Calculated properties

crystal & space group & case & theory & remark & result & experiment \\
\hline
PmMg15Sn8 & #216 & - & DFT-r2SCAN & - & density 3.81 g/cm³; energy above competing phases 47 meV/atom; states at Fermi level 0.20 per eV per atom & - \\
LaAl2Ge2 & #164 & - & r2SCAN+rVV10 & - & net moment 0.00 μB per atom & - \\
LaZrGe3 & #194 & - & the RPA on formation and cohesion (on PBEsol's orbitals) & from hcp Zr & formation energy by the RPA -0.75 eV per atom & - \\
VNi2Si2 & #71 & - & DFT-r2SCAN & - & density 6.07 g/cm³; energy above competing phases 140 meV/atom; cohesive energy 5.08 eV/atom; states at Fermi level 0.28 per eV per atom & - \\
SmTlPb2 & #123 & - & DFT-PBEsol & - & PBEsol gap of the bands other than f, at the valence in the Hubbard-I limit 0.0 eV & - \\
güggenite (Cu2MgO3) & - & - & DFT-r2SCAN & - & density 5.54 g/cm³; energy above competing phases 28 meV/atom; cohesive energy 4.47 eV/atom & - \\
LiMnTiO4 & C2/m & - & r2SCAN+U & - & energy of formation -2.60 eV per atom & - \\
FeVO4 & Cmcm & - & DFT-PBE & - & calculated least direct gap 0.71 eV & FeVO4 (phase I, P-1): band gap 2.1 eV \\
cubic LiZnSb & - & - & DFT-r2SCAN & - & bulk modulus 47 GPa & - \\
TlSbO4 & #65 & - & r2SCAN+rVV10 & - & bulk modulus 157 GPa & - \\
AlPO4 & #82 & gap: HSE06 & the Bethe-Salpeter equation (on r2SCAN's bands, from HSE06's gap) & - & photon energy of the first bright exciton (counted from HSE06's gap) 7.51 eV & - \\
Fe2GaIrO6 & #146 & - & DFT-r2SCAN & - & largest atomic moment 3.77 μB; magnetisation 0.00 T; lead of parallel spins over the best other order -162 meV per magnetic atom & - \\
NaF(BF4) & #2 & - & DFT-r2SCAN & - & bulk modulus 17 GPa & - \\
CsRbO & #31 & - & DFT-r2SCAN & - & density 4.40 g/cm³; energy above competing phases 44 meV/atom; cohesive energy 2.47 eV/atom & - \\
Lu3TaO7 & P-1 & - & r2SCANh & - & calculated least direct gap 4.73 eV; density 9.77 g/cm³; energy above competing phases 5 meV/atom & - \\
RbAcSn2O6 & #123 & - & r2SCANh & - & volume 13.7 Å³ per atom & - \\
NiMnO3 & #161 & transition: Curie & r2SCAN+U fit to orders, Monte Carlo & - & Curie temperature by the fit to orders 187 K & NiMnO3 (R-3): Curie temperature 437 K \\
quartz-type BPO4 & P3121 & - & DFT-PBE & - & density 2.93 g/cm³; energy above competing phases 41 meV/atom; cohesive energy 5.94 eV/atom & density 3.069 g/cm³ (high-pressure trigonal, quartz form, X-ray density) \\
CaLa2Os & #62 & - & DFT-r2SCAN & - & net moment 0.00 μB per atom & - \\
GdBO3 & #221 & - & DFT-r2SCAN & - & energy of formation -2.42 eV per atom & - \\
Mg3PN & #140 & - & DFT-HSE06 & - & calculated band gap 2.32 eV & - \\
Cs2Mg4SiSb2 & #139 & - & DFT-r2SCAN & - & volume 31.0 Å³ per atom & - \\
Am3Ga4Al5 & #123 & - & DFT-PBE & - & volume 19.8 Å³ per atom & - \\
LiCuTe & P4/nmm & - & DFT-HSE06 & - & net moment 0.00 μB per atom & - \\